[DFT (LDA)] FeNiS4 in P2/m: D(E) averaged from about 0.2 eV below to about 0.2 eV above EF = 0.558 states/eV per atom, G_VRH = 85.17 GPa, aggregate Young's modulus Y (VRH) = 216.8 GPa, Poisson's ratio (Hill) = 0.273, speed of sound (longitudinal, polycrystalline) = 7.388 km/s, polycrystalline transverse sound velocity = 4.130 km/s
[DFT (LDA)] LaFe4P12 in Im-3, neutral P-on-Fe antisite, 34-atom cell, from the pure elements (remark: doubtful: it includes the strain energy of another functional's geometry): E_form = 2.26 eV
[HSE06@PBE] ilmenite-type LiNbO3(10-11) surface in R-3, No. 148, 17.3 Å film: computed direct band gap = 5.603 eV; vs expt.: bulk LiNbO3 (R3c): smallest direct gap 4.12 eV (optical absorption)
[DFT-PBE] HfZr2N3 in P-3m1: heat of formation = -1.77 eV per atom